{"formula": "SrPd₂Pb₂", "sg": "P4/nmm, no. 129", "xc": "r2SCAN", "enthalpy of formation [eV per atom]": -0.56}
{"formula": "Ti₂Mo₈AlNi", "sg": "P1̄, no. 2", "case": "at 9 GPa", "xc": "r2SCAN", "volume [Å³/atom]": 14.6}
{"formula": "CsTaSb₂O₈", "sg": "C2/m, no. 12", "xc": "TASK", "calculated electronic band gap [eV]": 3.52}
{"formula": "CrNiF₆", "sg": "R3̄, no. 148", "xc": "HSE06", "remark": "doubtful: it includes the strain energy of another functional's geometry", "enthalpy of formation [eV per atom]": -2.55}
{"formula": "Na₂H₂Te", "sg": "C2/c, no. 15", "xc": "HSE06", "calculated minimum direct band gap [eV]": 3.744, "G_H [GPa]": 8.91, "Hill-averaged Young's modulus [GPa]": 23.24, "Poisson's ratio (Hill)": 0.304, "longitudinal sound velocity v_l (polycrystalline) [km s⁻¹]": 3.307, "polycrystalline transverse sound velocity [km s⁻¹]": 1.754}
{"formula": "n = 3 Ruddlesden–Popper Sr₄Ti₃O₁₀", "experimental value": "Sr4Ti3O10 (I4/mmm): band gap 3.39 eV (film, 49.3 nm, in the basal plane, ellipsometry and reflectivity)", "xc": "HSE06", "calculated electronic band gap [eV]": 3.31}
{"formula": "Ba3SrMg4", "sg": "P4/mmm", "case": "+1.5% uniaxial strain along [001]", "xc": "HSE12s", "calculated electronic band gap [eV]": 0.00}
{"formula": "SiC₂N₄", "sg": "Pn3̄m, no. 224", "case": "+2% biaxial strain in the (001) plane", "xc": "WC", "volume [Å³/atom]": 21.6}
{"formula": "Mn₈FeCoZn₂", "sg": "I4/mmm, no. 139", "xc": "mBEEF", "remark": "not the ground state; doubtful", "electronic DOS in a window of about ±0.4 eV centered on the Fermi energy [states/eV per atom]": 0.857, "spin polarization near E_F [%]": 12.96, "maximum local spin moment [Bohr magnetons]": 3.085}
{"formula": "CsPbInCl6", "sg": "P312", "case": "+1.5% biaxial strain in the (0001) plane, other dimensions held", "xc": "MACE-MPA-0 (machine-learned potential)", "strain energy [meV/atom]": 1.867, "average in-plane normal stress (+ tensile, − compressive) [GPa]": 0.493}
{"formula": "Zn2ScAl3O8", "sg": "Cm", "xc": "PBEsol", "calculated electronic band gap [eV]": 2.82}
{"formula": "CoNi₃", "sg": "P6̄m2, no. 187", "experimental value": "Co0.25Ni0.75 (alloy, fcc, Fm-3m): saturation moment per atom 0.876 μB (298 K)", "xc": "N12", "net magnetic moment μ [Bohr magnetons per atom]": 0.83}